First-principles data

MoW$_2$NbS$_8$ in No. 25, Br dopant on a S site (next to 2 Mo and 1 W), 1 in 32
functional: r²SCAN+D3(BJ)
a: 3.213 Å
b: 12.21 Å
c-axis length: 5.575 Å
average distance from the dopant site to its 3 nearest neighbors: 2.594 Å
relative change in mean atomic volume: -0.066 %

ScSbSeTe$_2$ in No. 8, atomically thin sheet, 2 layers
functional: PBE+D3(BJ)
cleavage energy: 0.44 J/m²

B5P3As2 in Imm2, Se substituting for P (site 2 of 2), 1 in 9
functional: PBEsol
substitution energy E$_{sub}$: 2.22 eV

In$_2$Cu$_3$ScO$_6$ in No. 12, neutral vacant In site, 36-atom cell
functional: r²SCAN
calculated largest gap near E$_F$: 1.606 eV
calculated ε(lowest unoccupied) − ε(highest occupied): 0.000 eV

TlPt$_2$S$_3$ in No. 164, Cd dopant on a Tl site, 1 in 6
functional: PBE
a: 7.218 Å
c-axis length: 5.925 Å
average distance from the dopant site to its 3 nearest neighbors: 2.971 Å
relative change in mean atomic volume: -4.810 %

HfSSe in P3m1, sheet, 2 layers
functional: LDA
calculated band gap: 0.50 eV

germanium dioxide (GeO$_2$) in No. 141, (001) surface, 4.6 Å film
functional: rigid-ion Morse (force field)
surface energy γ: 1.62 J/m²

PbLi$_4$Se$_2$I$_2$ in No. 123, Te dopant on an I site (8-fold site), 1 in 8
functional: PBE+D3
calculated largest gap near E$_F$: 0.796 eV
calculated ε(lowest unoccupied) − ε(highest occupied): 0.000 eV

Cd$_5$S$_2$SeTe$_2$ in No. 8, Br dopant on a Te site (site 2 of 2), 1 in 6
functional: PET-OMat-S (machine-learned potential)
substitution energy E$_{sub}$: -0.39 eV

Au$_2$SrO$_4$ in No. 88, neutral vacant Au site, 28-atom cell
functional: r²SCAN
calculated largest gap near E$_F$: 1.017 eV
calculated ε(lowest unoccupied) − ε(highest occupied): 0.056 eV

Ti$_5$HfN$_6$ in No. 164, neutral vacant Ti site (site 3 of 3), 48-atom cell, from the pure elements
functional: PET-MAD-S 1.6 (machine-learned potential)
energy of formation: 2.99 eV

CuNi$_2$ in No. 139, (100) surface, 6.2 Å film
functional: PBEsol
workfunction: 4.67 eV

2H-tantalum disulfide, atomically thin sheet, 4 layers
functional: PBE
density of states N(E) averaged over approximately E$_F$ ± 0.2 eV: 0.741 states/eV per atom

ordered In$_{0.5}$Al$_{0.5}$N in No. 26, neutral vacant N site (site 1 of 2), 32-atom cell
functional: PBE
average outward relaxation of the first-neighbor shell around the defect: 0.019 Å
maximum host-atom displacement: 0.251 Å

FeB4 in Pnnm, (010) surface, 7.9 Å film
functional: WC
workfunction: 5.83 eV

NiPdGe$_2$ in No. 31, (100) surface, 3.5 Å film
functional: r²SCAN
density of states N(E) averaged over approximately E$_F$ ± 0.2 eV: 0.603 states/eV per atom

WTaSi$_4$ in No. 65, (010) surface, 12.0 Å film
functional: PBEsol
mean nearest-neighbour distance: 2.559 Å
separation of the film's two opposite outermost atomic planes: 10.36 Å
minimum interatomic distance: 2.533 Å

ordered Al$_{0.75}$In$_{0.25}$Sb in No. 215
functional: PBEsol
remark: doubtful
static dielectric constant: 14.9

MnFe2Co in Imma
functional: MEAM (force field)
volume per atom: 11.6 Å³/atom

Ag$_3$LiCl$_4$ in No. 215, Mg dopant on an Ag site, 16.7% Mg
functional: PBE
average distance from the dopant site to its 4 nearest neighbors: 2.407 Å
relative change in mean atomic volume: 1.180 %

gallium telluride (GaTe) in No. 140
functional: MACE-MPA-0 (machine-learned potential)
volume per atom: 28.7 Å³/atom
experiment: GaTe (C2/m): volume = 29.94 Å³/atom (diffraction)

Ge$_3$Si$_2$C in No. 8, neutral vacant C site (next to 1 Ge and 3 Si), 36-atom cell
functional: LAK
density of states N(E) averaged over approximately E$_F$ ± 0.4 eV: 0.089 states/eV per atom

ordered Hg$_{0.5}$Zn$_{0.5}$S in No. 186, Br dopant on a S site (next to 1 Hg and 3 Zn), 1 in 16
functional: PBEsol
substitution energy E$_{sub}$: 0.71 eV

sodium tetrathiostannate (Na$_4$SnS$_4$) in No. 114, (001) surface, 3.5 Å film
functional: LDA
EA: 3.71 eV

strontium aluminum tantalate (Sr$_2$AlTaO$_6$) in No. 12, Pb dopant on an Al site, 1 in 4
functional: PBE
remark: doubtful: it includes the strain energy of another functional's geometry
substitution energy E$_{sub}$: 8.92 eV

Sn$_2$SiGeC$_4$ in No. 115, In dopant on a Sn site, 1 in 8
functional: PBEsol
remark: doubtful
total spin moment per cell: 0.091 Bohr magnetons
largest atomic spin magnetic moment: 0.014 Bohr magnetons

CsCl-type PdLi in No. 221, (110) surface, 10.4 Å film
functional: PBEsol
density of states N(E) averaged over approximately E$_F$ ± 0.2 eV: 0.366 states/eV per atom

TiHf$_3$La$_4$O$_{14}$ in No. 166
functional: PBE
electron effective mass m*: 2.38 m_e

GaAlIn2S6 in #146, neutral In-site vacancy (VIn) (site 1 of 2), 30-atom cell, from the pure elements
functional: r²SCAN
remark: doubtful: it includes the strain energy of another functional's geometry
energy of formation: 4.12 eV

germanium diselenide (GeSe$_2$), Bi dopant on a Ge site in a sheet, 1 in 12
functional: PBE
substitution energy E$_{sub}$: 0.17 eV

ZnCdSeTe in No. 160, Sb dopant on a Zn site, 1 in 7
functional: HSEsol
largest atomic spin magnetic moment: 0.041 Bohr magnetons

wurtzite zinc telluride in No. 186
functional: AM05
calculated band gap: 1.35 eV
experiment: ZnTe (P63mc): band gap = 2.3 eV (nanostructure, micro-photoluminescence of single nanowires at room temperature)